Au2 Cu1 Sn3 (P-6m2)
functional: r2SCAN meta-GGA
volume per atom: 22 A^3/atom

S6 Se1 Sn4 Te1 (R3m)
functional: PET-OMAD-S (machine-learned potential)
volume per atom: 24 A^3/atom

tetragonal SrTiO3
functional: DFT (PBE)
volume per atom: 12 A^3/atom
lab value: volume 11.84 Å³/atom (diffraction)

Cd2 Mg1 Te3 (Cm)
functional: PET-OMat-S (machine-learned potential)
volume per atom: 36 A^3/atom

TaNbTe8 (P422)
functional: CHGNet 0.3.0 (machine-learned potential)
volume per atom: 31 A^3/atom

In2PN (P-4m2)
functional: DFT (PBE)
volume per atom: 21 A^3/atom

Ge2 O6 Ti1 (C222)
functional: DFT (PBE)
volume per atom: 18 A^3/atom

C2 Hf2 N1 Zr1 (C2/m)
functional: DFT (PBEsol)
volume per atom: 12 A^3/atom

Ge2 Pd1 Pt1 (Pmn21)
functional: PET-MAD-S 1.6 (machine-learned potential)
volume per atom: 16 A^3/atom

NaCl-type CdSe
functional: PET-MAD-S 1.6 (machine-learned potential)
volume per atom: 23 A^3/atom
lab value: CdSe (P63mc): volume 28.05 Å³/atom (diffraction)

Sc4InN5 (Immm)
functional: PET-OMat-S+D3(BJ) (machine-learned potential)
volume per atom: 12 A^3/atom

B4 Re1 Th1 (Cmmm)
functional: DFT (PBEsol)
volume per atom: 11 A^3/atom

Cs2AgInCl2F4 (I4/mmm)
functional: PET-MAD-S 1.6 (machine-learned potential)
volume per atom: 23 A^3/atom

Al6AsP2Sb3 (P31m)
functional: r2SCAN meta-GGA
volume per atom: 25 A^3/atom

As3 B1 In2 (P3m1)
functional: PET-OMat-S (machine-learned potential)
volume per atom: 24 A^3/atom

C1 N2 Ta3 (Amm2)
functional: DFT (PBE)
volume per atom: 12 A^3/atom

Pb4 S1 Se3 (Pm-3m)
functional: DFT-LDA
volume per atom: 26 A^3/atom

Bi2 O2 S1 (I4/mmm)
functional: DFT (PBEsol)
volume per atom: 17 A^3/atom

In1 N1 (F-43m)
functional: SevenNet-l3i5 (machine-learned potential)
volume per atom: 16 A^3/atom
lab value: In1 N1 (P63mc): volume 15.39 Å³/atom (diffraction)

Bi1 Cu1 O1 Te1 (P4/nmm)
functional: DFT (PBE)
volume per atom: 20 A^3/atom

C1 Ge1 Si10 Sn8 (P1)
functional: PET-OMat-S (machine-learned potential)
volume per atom: 25 A^3/atom

Hf1 S8 Ti1 Zr2 (C222)
functional: WC
volume per atom: 22 A^3/atom

Ag2 Bi2 S3 Se1 (R-3m)
functional: r²SCAN+D4
volume per atom: 23 A^3/atom

O5 Ta1 V1 (P2/m)
functional: DFT (PBEsol)
remark: doubtful: it relaxed to a cell whose proportions differ from the given one's by over 8%
volume per atom: 16 A^3/atom
lab value: O5 Ta1 V1 (Pnma): volume 16.19 Å³/atom (diffraction)